First-principles data

We ran PBEsol ΔSCF on r2SCAN+rVV10 geometries on a Co atom (in C6H5CoO; bonded to 6 C, and to 3 W of the surface) of the adsorbed product of the step CoCp(CO)2 → Co(C5H5)(CO)* + CO* on bare W(110) slab (adsorbed at a surface density of 0.88 × 10¹⁴ per cm²) (remark: not checked against measurements; the product may have lower forms; less sure for a transition metal in a compound) and found that its core-level Co 2p3/2 binding-energy shift (relative to Co bonded to 7 C in gaseous CoCp(CO)2, after adding the adsorbate-free surface's work function) is -2.48 eV.
We ran r2SCAN on an O atom (bonded to 2 In and 1 Zn; 3.11 Å from the defect) at an O vacancy holding one H (charge +1; as H on metal; the missing O was bonded to 2 In and 1 Zn; nearest metals Zn at 1.9 Å, In at 2.1 Å, In at 2.3 Å, Ga at 3.2 Å and Ga at 3.3 Å) in a-InGaZnO4 model prepared by cooling at 270 K/ps (remark: such values missed their lab check; a learned potential made the glass) and found that its ¹⁷O quadrupolar coupling constant C_Q is 5.91 MHz and its quadrupole asymmetry parameter η is 0.61.
When MoO2Cl2 adsorbed on a full inhibitor layer of (dimethylamino)trimethylsilane (bound by SiMe3(NMe2) + H* → SiC3H9* + C2H7N; 2.5 per nm²) on alpha-cristobalite SiO2(101) with 4.9 surface hydroxyls per nm² present as single silanols (1.63 nm² supercell, gas pressure 10 Pa) is calculated with transition-state theory on rev-vdW-DF2//r2SCAN+rVV10 (remark: not checked against measurements; with estimated vibrations), the log10 of the equilibrium site occupancy (fraction of sites) by the intact molecule at 400 °C, neglecting reactions is -11.1.
When the gas-phase dissociative electron attachment e⁻ + Ti(CF3)(OMe)3 → Ti(CF3)(OMe)2⁻ (rearranged) + OCH3 is calculated with r2SCAN-D4//ωB97X-D3(BJ) (remark: not checked against measurements), the 0 K thermochemical threshold energy is 1.49 eV.
When the etch step (*Si)Ge(OH)3 → *Si(OH) + Ge(OH)2(g) (Ge(OH)2 leaving) on Si(111) whose top-layer Si atoms each carry one H (surface unit cell of 1.15 nm²) is calculated with r2SCAN+rVV10, the ZPVE correction to the reaction barrier is -0.02 eV and the ΔZPE of reaction with the products at infinite separation is -0.02 eV.
We ran HSE06 on r2SCAN geometries on an O atom (bonded to 1 In and 2 Ga; 3.61 Å from the defect) at an O vacancy holding two H (charge +2; as one H on metal and a hydroxyl; the missing O was bonded to 3 Ga; nearest metals Ga at 1.8 Å, Ga at 2.4 Å, Ga at 2.8 Å, Ga at 2.9 Å and Ga at 3.1 Å) in amorphous phase of In-Ga-Zn-O with 1:4:1 cation stoichiometry (remark: such values missed their lab check; a learned potential made the glass) and found that its ¹⁷O quadrupolar coupling constant C_Q is 4.25 MHz.
When an O atom (bonded to 4 In; to 3 In without the defect; 2.35 Å from the defect) at interstitial H (charge -1; as H on metal; nearest metals In at 1.9 Å, In at 1.9 Å, In at 2.1 Å, In at 3.0 Å and In at 3.2 Å) in amorphous In-Zn-O with In:Zn = 5:1 is calculated with r2SCAN (remark: not checked against measurements; a learned potential made the glass; usually not the lowest form at this charge; without the cell's charged background, about 0.2 eV higher per unit of positive charge; with the core hole its sign may differ), the initial-state O 1s core-level shift (CLS) from the mean O binding energy in the defect-free film is -0.08 eV and the defect-induced initial-state shift in the O 1s binding energy of the same atom is -0.17 eV.
We ran r2SCAN-D4/SMD//B3LYP-D4 with no outer waters on the aqueous conversion of [Y(SO4)(H2O)7]⁺ (square antiprismatic, singlet, ligand bound by 1 sulfuryl O) to [Y(SO4)(H2O)6]⁺ (square antiprismatic, singlet, ligand bound by 2 sulfuryl O) (balanced by liquid water; ligand, in any protonation state: sulfate) (remark: not checked against measurements) and found that its standard Gibbs energy change at 25 °C is 1.3 kJ/mol.
We ran r2SCAN on a free-standing [10-10] NW (diameter 0.44 nm) of molybdenum phosphide in #187 (6 atoms per unit cell, composition Mo3P3) (remark: not checked against measurements; partly reconstructed from the ideal cut; magnetic here, unlike the bulk, perhaps spuriously) and found that its E − E_bulk per atom at 0 K is 1.720 eV/atom and its energy relative to bulk, normalised to the nominal surface area (T = 0 K) is 2.12 J/m^2.
We ran HSE06 on a defect pair of interstitial O and interstitial O in bixbyite indium(III) oxide in #206 (charge +1, spin 1/2, about C1 symmetry, nucleus: In with 6 O at 2.08 to 2.23 Å, 3.13 Å from the atom with the most spin) (remark: the isotropic part lacks core polarization) and found that its isotropic hyperfine coupling constant a_iso for ¹¹⁵In is -24.2 MHz and its anisotropic ¹¹⁵In hyperfine interaction constant b (A∥ = a + 2b) is 1.61 MHz.
We ran optB88-vdW//rev-vdW-DF2 on the dissociation of adsorbed NH2N into adsorbed NHN and H on Mo(110) (remark: not checked against measurements) and found that its Δ_rE for separately adsorbed species is -0.61 eV.
We ran RPBE on CoLuC2 in #38 (cell setting with a < b < c) and found that its lattice parameter a is 3.495 Å, its b is 4.500 Å and its c-axis lattice parameter is 5.983 Å. As measured, it has a = 3.423, b = 4.489, c = 5.992 Å (orthorhombic CeNiC2-type, 298 K, Amm2 setting, single crystal XRD, on the paper's own axes).
When C2H4 surface species on an MoSi2(112) slab (tetragonal, Si-terminated) is calculated with r2SCAN+rVV10//rev-vdW-DF2 (remark: the same calculation in rev-vdW-DF2 missed its lab check on binding energies), the harmonic-oscillator adsorption free energy at 10 Pa, 200 °C is -0.24 eV, the harmonic-oscillator adsorption free energy at 10 Pa, 300 °C is 0.02 eV and the harmonic-oscillator adsorption free energy at 10 Pa, 400 °C is 0.27 eV.
We ran HSE06 (relaxed in HSE06) on interstitial H2 in a-InGaZnO with In:Ga:Zn = 2:3:1 (remark: a learned potential made the glass; not checked against measurements) and found that its standard deviation across sites next to voids of the minimum single-hop activation energy for H2 → M–H + OH (q = 0) is 0.25 eV and its standard deviation across sites adjoining voids of the lowest barrier height ΔE‡ for one-step relocation of H2 (net charge 0) is 0.45 eV.
When the gas-phase reaction AuCl(PF3) → AuCl + PF3 is calculated with r2SCAN-D4//PBE0-D3(BJ) (remark: this method missed its lab check), the BDE at 298 K is 252.7 kJ/mol.
We ran scalar-relativistic CCSD(T) on the chromium–manganese neutral-atom pair in isolation (lowest potential curve found, separated-atom asymptote set to zero) (remark: not checked against measurements; less sure, as one determinant describes the pair poorly) and found that its interatomic potential energy U(r) at r = 1.3 Å is 8.232 eV and its interatomic potential energy U(r) at r = 1.4 Å is 4.607 eV.
We ran HSE06 on Pca2₁ ZrO2 with 6.25% Ta on cation sites and 3.12% N on anion sites (fully relaxed Zr30Ta2O62N2 supercell, one special quasi-random structure) (remark: not checked against measurements) and found that its Hill average of the bulk modulus, K_H is 207 GPa and its G_VRH is 109 GPa.
We ran rev-vdW-DF2 on the dissociation of adsorbed CHCHO into adsorbed C2H2 and O on Ru(0001) and found that its d(C–O) at the transition state for the bond being cleaved is 1.81 Å, its ν‡ (magnitude of the imaginary frequency, fixed slab) is 523 cm-1, its net Bader charge of the adsorbate at the transition state is -1.09 e and its ZPE correction to the forward barrier is -0.11 eV.
We ran ωB97M-V//r2SCAN+rVV10 on the reaction Hf(OCH3)2* + F* + Si(CH3)3(OCH3)(g) → Hf(OCH3)3* + SiF(CH3)3(g) at a top Hf atom (originally bonded to 5 F and 1 O) on a-HfO2 with 6.7 F/nm² (surface unit cell of 1.19 nm²) (remark: not checked against measurements; one patch of a glass that a learned potential made; the surface is metastable, as it has a lower form) and found that its ΔE_uptake of the ligand is -0.18 eV.
When gaseous RhCp(CNMe) (name: (cyclopentadienyl)(methyl isocyanide)rhodium) is calculated with B2GP-PLYP-D3(BJ)//ωB97X-D3(BJ) (remark: the singlet is spin-contaminated, so the true gap may differ much; a ground state's spin is unsure), the ΔE_elec(singlet − triplet) is 0.00 eV.
We ran ωB97M-V//ωB97X-D3(BJ) on the reactant complex of the gas-phase ligand exchange SiHCl3 + AlCl3 → SiCl4 + AlHCl2 (singlet) (remark: not checked against measurements) and found that its enthalpy change from the free reactants at 298 K is -36.6 kJ/mol.
When the aqueous-phase conversion of [AuCl2(H2O)2]⁺ to [AuCl2(OH)(H2O)] with release of H⁺ is calculated with ωB97M-V/SMD//B3LYP-D4 with no outer waters and a literature proton hydration energy (remark: this method missed its lab check; the method's mean absolute error on like measurements is 4.1 log units), the acid ionization constant (pK_a) at 25 °C is -8.0 and the ΔG°_rxn(25 °C) is -45.6 kJ/mol.
We ran RPBE//r2SCAN+rVV10 on the reaction Zr* + 4 F* + 2 Hacac(g) → Zr vacancy + ZrF2(acac)2(g) + 2 HF(g) at a top Zr atom (originally bonded to already come out onto the surface, 6.4 Å from its site, and has 6 F) on fluorinated m-ZrO2(-111), F areal density 18.0 × 10¹⁴ cm⁻² (rebuilt surface structure, A_cell = 1.33 nm²) (remark: r2SCAN+rVV10 missed its lab check on which materials etch; the surface has many rebuilt forms, and lower ones may exist; the surface is metastable, as it has a lower form) and found that its overall ΔE per removed atom is 1.21 eV.
We ran B3LYP-D4/C-PCM with no outer waters on Fe(NO3)(OH)(H2O)4⁺ (aq) (octahedral, sextet, ligand bound by 1 O; ligand, in any protonation state: nitrate) (remark: a structure keeps a stray imaginary mode) and found that its O–H bond length for the most positively charged H is 0.972 Å, its zero point energy E_ZP is 335.1 kJ/mol and its co-ordination number of the iron centre is 6.
We ran r2SCAN+rVV10 on a substrate-free film of 2 cation layers cut parallel to (100) from crystalline TiO2 of the α-PbO2 structure type (Pbcn) (indexed with a = 4.5 Å, b = 5.5 Å, c = 4.9 Å, no adsorbates) (remark: not checked against measurements; the film left that phase as it relaxed, and what it became depends on the search) and found that its cation layer 1–2 spacing (surface layer = 1, avg. of both sides) is 2.173 Å.
We ran r2SCAN+rVV10 on the etch step (*N)2(*NH)Si(NH2) + H2O(g) → (*N)2Si(NH2)(OH) + *NH2 (H2O breaking the Si-N back bond (to *NH)) on amorphous Si3N4 substrate covered with NH2 at 4.3 per nm² and NH at 4.3 per nm² (initial d(Si-N) = 1.71, 1.71, 1.81, 1.85 Å at the reacting Si, 1.71 Å bond broken, cell area 1.16 nm²) (remark: not checked against measurements; one patch of a glass that a learned potential made; one site of one small amorphous model; the surface is metastable, as it has a lower form) and found that its reactant adsorption energy (negative if bound) is -0.73 eV and its reaction energy at the most favourable site found (product relative to separated reactants) is 1.71 eV.
When a Ga atom (bonded to 4 O; 3.95 Å from the defect) at interstitial H (charge -1; as H on metal; nearest metals In at 1.7 Å, Ga at 2.9 Å, In at 3.0 Å, In at 3.4 Å and In at 3.4 Å) in amorphous In-Ga-Zn oxide (In:Ga:Zn = 3:1:2) is calculated with LAK on r2SCAN geometries (remark: such values missed their lab check; a learned potential made the glass; usually not the lowest form at this charge), the nuclear quadrupole coupling constant C_Q of ⁷¹Ga is -18.4 MHz.
We ran HSE06 on r2SCAN geometries on a Ga atom (bonded to 4 O; 3.62 Å from the defect) at interstitial H (charge +1; as a hydroxyl; nearest metals In at 2.3 Å, In at 2.6 Å, Zn at 2.6 Å, In at 2.6 Å and In at 2.8 Å) in amorphous phase of In-Ga-Zn-O with 4:1:1 cation stoichiometry (remark: such values missed their lab check; a learned potential made the glass) and found that its nuclear quadrupole coupling constant C_Q of ⁷¹Ga is 12.9 MHz.
When gaseous CoMe(CO) (name: carbonyl(methyl)cobalt) is calculated with ωB97M-V//ωB97X-D3(BJ), the spin multiplicity of the ground state is 3.
When the reaction cyclo[CH(SiI3)CHCHCHCH]* → (Cp)* + SiI3* on Si-terminated C49-TiSi2(021) (axes a < c < b) is calculated with r2SCAN+rVV10//rev-vdW-DF2 (remark: the same calculation in rev-vdW-DF2 missed its lab check), the E_TS − E_IS, with the adsorbed reactant as initial state is 1.25 eV and the transition-state energy relative to the gas-phase reactant is -0.28 eV.
We ran transition-state theory on ωB97M(2)//PBE0-D3(BJ) on the gas-phase reaction SnCl3(OiPr) → SnHCl3 + Me2CO (remark: not checked against measurements) and found that its lg(k∞/s⁻¹) at T = 200 °C is -8.4, its lg(k∞/s⁻¹) at T = 300 °C is -4.7 and its lg(k∞/s⁻¹) at T = 400 °C is -2.0.
We ran ωB97M-V//ωB97X-D3(BJ) on the gas-phase dissociation NHSiMe3⁺ (rearranged) → SiMe3⁺ + NH (parent molecule: trimethylsilylaminyl radical) (remark: not checked against measurements) and found that its 0 K dissociation energy is 4.47 eV.